According to HSEsol, Nb₄ZnAlC₂ (P-6m2, No. 187) has a theoretical band gap of 0.00 eV.
At the HSE12 level, BeMg₃TeS₃ (R3m, No. 160) shows a theoretical band gap of 3.05 eV.
At the r²SCAN level, beta-HgS (-0.5% strain applied along the [001] axis) shows a theoretical band gap of 0.00 eV. When HgS (F-43m) is measured, the optical gap is 0.54 eV (film, absorption edge from transmission and reflection).
According to HSE06+D3(BJ), tetradymite-type Sb₂SeTe₂ (strained +6.75% in shear between [1-100] and [0001]) (remark: doubtful: the gap is so narrow that the bands may be crossed or inverted) has a theoretical band gap of 0.03 eV. As measured, unstrained Sb2SeTe2 (R-3m) has a band gap of 0.34 eV (296 K, optical transmission).